First-principles data

GGA-PBEsol predicts that YPdIn (space group P-62m) (remark: without LO-TO splitting) has a top optical phonon of 175 cm⁻¹.

GGA-PBEsol predicts that MgCdZn3Te5 (space group R3m) (remark: without LO-TO splitting) has a top optical phonon of 280 cm⁻¹.

GGA-PBEsol gives Cs2SiP2 (space group Ibam) (with the lattice vectors of Cs2GeP2) (remark: without LO-TO splitting) a top optical phonon of 448 cm⁻¹.

HSE06 hybrid DFT predicts that Zr2RuHg (space group P4/mmm) (with the lattice vectors of Zr2RuZn) (remark: without LO-TO splitting) has a top optical phonon of 253 cm⁻¹.

PET-OMat-S (machine-learned potential) gives ordered CaAg3Al0.5Ga1.5 (space group P-6m2) (remark: without LO-TO splitting) a top optical phonon of 286 cm⁻¹.

r2SCAN meta-GGA gives MoPd4 (space group I4/m) (under biaxial strain of +2% in the (001) plane) (remark: without LO-TO splitting) a top optical phonon of 208 cm⁻¹.

HSE06 hybrid DFT predicts that ZnS (space group P3m1) (-1.5% biaxial strain in the (10-10) plane, other dimensions held) (remark: without LO-TO splitting) has a top optical phonon of 355 cm⁻¹. Experimentally, unstrained ZnS (F-43m) has a highest zone-centre phonon of 277 cm⁻¹ (Raman scattering at room temperature).

PET-OMAD-S (machine-learned potential) predicts that Ga3AlN2As2 (space group Cmm2) (remark: without LO-TO splitting) has a top optical phonon of 527 cm⁻¹.

GGA-PBEsol gives RbNaHgF6 (space group P312) (remark: doubtful: a missing or small moment may come from starting with too little spin, or none; without LO-TO splitting) a top optical phonon of 444 cm⁻¹.

r2SCAN meta-GGA predicts that FrRb2TaO4 (space group I-42m) (+2% biaxial strain in the (001) plane, other dimensions held) (remark: without LO-TO splitting) has a top optical phonon of 823 cm⁻¹.

GGA-PBEsol gives Li7TaO6 (space group R3) (-2.4% uniaxial strain along [0001]) (remark: without LO-TO splitting) a top optical phonon of 748 cm⁻¹.

GGA-PBEsol gives BaRh2GeAs (space group I4mm) (under biaxial strain of +3% in the (001) plane) (remark: without LO-TO splitting) a top optical phonon of 241 cm⁻¹.